Simulation summary

[MACE-MPA-0 (machine-learned potential)] Ag2CuSn (space group Pmm2): volume = 17.9 Å³ per atom
[vdW-DF] Ba2CaO6W (space group I4/m): volume = 15.7 Å³ per atom; vs observed: volume 14.76 Å³/atom (diffraction)
[r2SCAN+D3(BJ)] AlTaS2Se2 (space group Pm): volume = 21.3 Å³ per atom
[GFN1-xTB (tight binding)] Ge6O (space group P-31m), at 10 GPa (remark: doubtful: it relaxed to a cell whose proportions differ from the given one's by over 8%): volume = 16.9 Å³ per atom